KLa(NH₂)₄ in C2/c by DFT (r2SCAN) → theoretical least direct gap 3.19 eV
β-quartz GeO2 in P6222 by hybrid DFT (HSE06) → theoretical least direct gap 5.35 eV, theoretical band gap with spin-orbit coupling 5.28 eV [experimental value: GeO2 (rutile, P42/mnm): band gap 4.68 eV (10 K, optical absorption), band gap 4.6 eV (single crystal, spectroscopic ellipsometry)]
RbLiNpCl₆ in P3̄1c by hybrid DFT (HSE06) → theoretical least direct gap 3.73 eV
Cs2SrMgF6 in P4/mmm by hybrid DFT (HSE06) → theoretical least direct gap 8.66 eV, theoretical band gap with spin-orbit coupling 8.59 eV